Calculated properties

Calculations on Ba4SbAsO (I4mm, No. 107) with r2SCAN+rVV10 yield a volume of 34.5 Å³/atom.
Calculations on LiCuCN2 (Cmme, No. 67) with r2SCAN yield a volume of 13.1 Å³/atom.
Calculations on calcium beryllium arsenide (CaBeAs2) (I4/mmm, No. 139) with r2SCAN yield a volume of 19.1 Å³/atom.
In the lab, ScOBr (Pmmn) shows a volume of 20.36 Å³/atom (293 K, diffraction). With r2SCAN, we obtain for ScOBr (Pmmn) a volume of 20.9 Å³/atom.
With r2SCAN, we obtain for Y2(CO3)3 (C2, No. 5) a volume of 11.6 Å³/atom.
With r2SCAN+rVV10, we obtain for TaC2O4 (C2/m) a volume of 14.7 Å³/atom.
With r2SCAN, we obtain for Ti3CN2 (P63/mmc, No. 194) a volume of 9.7 Å³/atom.
With optB86b-vdW, we obtain for Bi(NH2)Se (Immm, No. 71) a volume of 18.1 Å³/atom.
With r2SCAN, we obtain for zirconium cobalt phosphide (Zr4CoP) (P4/mcc, No. 124) a volume of 18.6 Å³/atom.
Calculations on barium niobium oxide (Ba4Nb7O15) (P4/mmm, No. 123) with r2SCAN yield a volume of 13.6 Å³/atom.
Calculations on barium lanthanum gallium oxide (Ba2LaGaO5) (Ama2, No. 40) with r2SCAN yield a volume of 16.3 Å³/atom.
Calculations on magnesium silver aluminum antimonide (MgAgAlSb2) (P-4m2, No. 115) with r2SCAN yield a volume of 26.1 Å³/atom.
Calculations on LiAlSiS4 (I-4) with r2SCAN yield a volume of 21.3 Å³/atom.
Calculations on Ta2CAs (P63/mmc, No. 194) with PBEsol yield a volume of 13.9 Å³/atom.
Calculations on AgYOS (P4/nmm) with r2SCAN+rVV10 yield a volume of 16.9 Å³/atom.
Calculations on intermetallic CaPt2Al2 (P4/nmm, No. 129) with r2SCAN yield a volume of 18.5 Å³/atom.
Calculations on W2Te3O15 (P2/c, No. 13) with r2SCAN yield a volume of 12.0 Å³/atom.
With r2SCAN, we obtain for TaNiH3 (Cmcm) a volume of 7.0 Å³/atom.
With r2SCAN, we obtain for HfMo2O8 (P-3m1) a volume of 16.6 Å³/atom.
In the lab, CuAlBr4 (P-42c) shows a volume of 29.04 Å³/atom (293 K, diffraction). With r2SCAN+rVV10, we obtain for copper aluminum bromide (CuAlBr4) (P-42c, No. 112) a volume of 27.8 Å³/atom.
With r2SCAN, we obtain for titanium tin carbide (Ti4SnC3) (P3m1, No. 156) a volume of 12.5 Å³/atom.
With r2SCAN, we obtain for MgScAlO4 (P21/m) a volume of 10.8 Å³/atom.
With r2SCAN, we obtain for barium copper palladium fluoride (Ba2CuPdF2) (R3m, No. 160) a volume of 22.7 Å³/atom.
With r2SCAN+rVV10, we obtain for InGeCl3 (R3m, No. 160) a volume of 30.4 Å³/atom.
With r2SCAN, we obtain for samarium zinc germanide (SmZn2Ge2) (I4/mmm, No. 139) a volume of 19.0 Å³/atom.
Calculations on cesium calcium iodide (Cs2CaI4) (I4/mmm, No. 139) with r2SCAN+rVV10 yield a volume of 49.9 Å³/atom.
As measured, YbAl2Ge2 (P-3m1) has a volume of 21.38 Å³/atom (293 K, diffraction). With r2SCAN, we obtain for ytterbium aluminum germanide (YbAl2Ge2) (P-3m1, No. 164) a volume of 20.8 Å³/atom.
Calculations on sodium mercury arsenide (NaHgAs) (Pbcm, No. 57) with r2SCAN+rVV10 yield a volume of 25.7 Å³/atom.
Calculations on Sc2ZrO5 (P-1) with r2SCAN yield a volume of 11.8 Å³/atom.
Calculations on rubidium technetium oxide (RbTcO3) (Pm-3m, No. 221) with r2SCAN yield a volume of 12.2 Å³/atom.
Calculations on NiAs-type NiBi (P63/mmc) with PBE yield a volume of 19.9 Å³/atom.
Measurements on K2S2O5 (P21/m) find a volume of 17.50 Å³/atom (diffraction). Calculations on K2S2O5 (P21/m, No. 11) with r2SCAN yield a volume of 17.6 Å³/atom.